Calculated properties

formula & symmetry & system & expt. & theory & calculated band gap Eg [eV] \\
\hline
1T-HfSe₂ & No. 164 & strained +3% in shear between [112̄0] and [0001] & unstrained HfSe2 (P-3m1): band gap 1.1 eV & PBE+D3(BJ) & 0.22 \\
trigonal ordered Ge₀.₈₇₅Si₀.₁₂₅ & No. 156 & - & - & PBE0@PBE & 1.30 \\